{"formula": "trigonal TlMgGaCl6", "sg": "No. 149", "xc": "PET-OMat-S (machine-learned potential)", "softest optical mode frequency at q = 0 (negative if unstable) [cm-1]": 35.17}
{"formula": "GaNbO4", "sg": "I-4", "xc": "MACE-MPA-0+D3(BJ) (machine-learned potential)", "remark": "without LO-TO splitting", "maximum zone-center phonon frequency (no LO-TO splitting) [cm-1]": 866}
{"formula": "Bi2SbAsSe2Te4", "sg": "Pm", "xc": "rVV10", "volume per atom [Å3/atom]": 32.1}
{"formula": "tetragonal Ti2ZnGa", "sg": "No. 123", "xc": "GGA-PBEsol", "bulk modulus [GPa]": 127}
{"formula": "trigonal KLiCdO2", "sg": "No. 156", "xc": "vdW-DF-cx", "formation enthalpy [eV/atom]": -1.51}
{"formula": "rhombohedral ZnGePAs", "sg": "No. 160", "xc": "PET-OMat-S (machine-learned potential)", "bulk modulus [GPa]": 59}
{"formula": "ZnSiO3 ilmenite", "case": "at a pressure of 5 GPa", "xc": "r2SCAN+D3(BJ)", "remark": "without LO-TO splitting", "maximum zone-center phonon frequency (no LO-TO splitting) [cm-1]": 820}
{"formula": "orthorhombic BaSbAs", "sg": "No. 38", "case": "at a pressure of 3 GPa", "xc": "HSE06", "remark": "doubtful", "density of states within about 0.2 eV of the Fermi energy [states/eV per atom]": 0.235}
{"formula": "tetragonal LaRuAsO", "sg": "No. 129", "xc": "LDA", "density of states within about 0.2 eV of the Fermi energy [states/eV per atom]": 0.264}
{"formula": "monoclinic Y2ZnSnN4", "sg": "No. 6", "xc": "r²SCAN", "volume per atom [Å3/atom]": 15.8}
{"formula": "tetragonal MnFe2Co3", "sg": "No. 123", "case": "ε_biax = +1.2% in the (110) plane", "xc": "BLYP", "calculated E_g [eV]": 0.00}
{"formula": "rosiaite-type CaSb2O6", "case": "ε_biax = -1.5% in the (0001) plane", "measured": "unstrained CaSb2O6 (P-31m): band gap = 5.0 eV (powder, optical)", "xc": "HSE06@PBE", "calculated E_g [eV]": 4.92}
{"formula": "cubic TaIrSi", "sg": "No. 216", "case": "-2.25% equibiaxial strain in (001), other strain components zero", "xc": "GW (G0W0@HSE06)", "calculated smallest valence-to-conduction band gap at the same k-point [eV]": 1.983}
{"formula": "CuCdGaS3", "sg": "Cm", "case": "+3% biaxial strain in the (001) plane", "xc": "r²SCAN", "a [Å]": 13.25, "lattice parameter b [Å]": 3.964, "unit-cell parameter c [Å]": 5.368, "density ρ [g/cm3]": 4.465, "mean nearest-neighbor separation [Å]": 2.333, "shortest center-to-vertex distance in the Ga coordination polyhedron [Å]": 2.253}
{"formula": "tetragonal SrCaLa2Pt", "sg": "No. 123", "xc": "optB86b-vdW", "remark": "doubtful: it includes the strain energy of another functional's geometry", "formation enthalpy [eV/atom]": -0.40}
{"formula": "rhombohedral KInCl3", "sg": "No. 146", "case": "ε_biax = +1% in the (0001) plane", "xc": "evGW0@r2SCAN", "calculated E_g [eV]": 4.59}
{"formula": "hexagonal YScCTe", "sg": "No. 187", "xc": "GGA-PBEsol", "remark": "doubtful", "phonon contribution to the c-axis resistivity at 300 K [micro-ohm cm]": 254.2}
{"formula": "orthorhombic Y2CoNiIn4", "sg": "No. 38", "xc": "HSE06", "volume per atom [Å3/atom]": 20.5}
{"formula": "spinel Ni2GeO4", "case": "at a pressure of 8 GPa", "xc": "HSE12s", "calculated E_g [eV]": 4.74}
{"formula": "cubic PdAgZnIn", "sg": "No. 216", "xc": "HSE06", "formation enthalpy [eV/atom]": -0.37}
{"formula": "AuGaS2", "sg": "R-3m", "xc": "LDA", "elastic tensor component C13 [GPa]": 64.35, "elastic tensor component C33 [GPa]": 354.0, "elastic tensor component C44 [GPa]": 8.25, "Voigt-Reuss-Hill Poisson ratio ν_VRH": 0.379}
{"formula": "tetragonal AlBF4", "sg": "No. 121", "xc": "PET-MAD-S 1.6 (machine-learned potential)", "formation enthalpy [eV/atom]": -2.49}
{"formula": "trigonal CdHg3Zn4S8", "sg": "No. 156", "xc": "GGA-PBEsol", "formation enthalpy [eV/atom]": -0.54}
{"formula": "hexagonal CoPd5", "sg": "No. 189", "xc": "HSE06", "magnetization M [μB per atom]": 0.67}
{"formula": "tetragonal AlBN2", "sg": "No. 115", "case": "at a pressure of 5 GPa", "xc": "B3PW91", "calculated smallest valence-to-conduction band gap at the same k-point [eV]": 4.896}
{"formula": "rhombohedral Ga3BP4", "sg": "No. 160", "xc": "GGA-PBEsol", "formation enthalpy [eV/atom]": -0.24}
{"formula": "Sr3AsClBr2", "sg": "P4/mmm", "xc": "LDA", "Debye characteristic temperature from elastic data [K]": 249.2}
{"formula": "tetragonal GaBAs2", "sg": "No. 115", "case": "at a pressure of 12 GPa", "xc": "GGA-PBEsol", "remark": "doubtful: the gap is so narrow that the bands may be crossed or inverted", "calculated smallest valence-to-conduction band gap at the same k-point [eV]": 0.395}
{"formula": "orthorhombic Ba5Se4Te", "sg": "No. 71", "xc": "GGA-PBEsol", "remark": "without LO-TO splitting", "maximum zone-center phonon frequency (no LO-TO splitting) [cm-1]": 147}
{"formula": "hexagonal Lu2CS", "sg": "No. 194", "xc": "GGA-PBEsol", "softest optical mode frequency at q = 0 (negative if unstable) [cm-1]": 52.66}
{"formula": "monoclinic Sr2Sb5As", "sg": "No. 8", "xc": "vdW-DF2", "formation enthalpy [eV/atom]": -0.45}
{"formula": "monoclinic SrCa3Sn2O8", "sg": "No. 6", "xc": "GGA-PBEsol", "electron effective mass [m0]": 0.37}